First-principles data

crystal & space group & system & functional & remark & result & measured \\
\hline
MgCu$_2$Se$_2$ (magnesium copper selenide) & P-4m2 & -0.5% uniaxial strain parallel to [100] & rSCAN & - & energy relative to the unstrained cell 0.119 meV/atom; uniaxial stress, positive in tension -0.341 GPa & - \\
K$_2$Te (potassium telluride) & Fm-3m & [001]–[110] shear strain: +3.6% & GW (G0W0 from PBE) & - & calculated smallest direct gap 3.640 eV & - \\
CaF2-type nickel disilicide & - & -1% uniaxial strain parallel to [001] & GGA-PBEsol & - & volume 13.0 Å³ per atom & unstrained NiSi2 (Fm-3m): volume 13.17 Å³/atom (diffraction) \\
Ge2Bi2Te5 & Cm & - & PET-OMAD-S (machine-learned potential) & without LO-TO splitting & top optical phonon 160 cm⁻¹ & - \\
ordered Ta$_{0.5}$Nb$_{0.5}$C & R-3m & +1.5% uniaxial strain parallel to [0001] & GGA-PBEsol & - & calculated band gap 0.00 eV & - \\
SnHfSi$_2$O$_8$ & I-4m2 & (001) plane strained biaxially by -1% & GGA-PBEsol & - & lattice constant a 6.476 Å; lattice constant c 6.054 Å; density 6.297 g/cm³; mean distance to the nearest neighbour 1.707 Å; shortest distance from Hf to its first shell of neighbours 2.069 Å; longest distance from Hf to its first shell of neighbours 2.252 Å & - \\
BaVSe$_3$ (barium vanadium selenide) & P6$_3$/mmc & spin-polarized, FM & revTPSS & - & net moment 0.19 μB per atom & - \\
intermetallic NbWAl$_6$ & Cmmm & - & rSCAN & doubtful: it includes the strain energy of another functional's geometry & energy of formation -0.31 eV per atom & - \\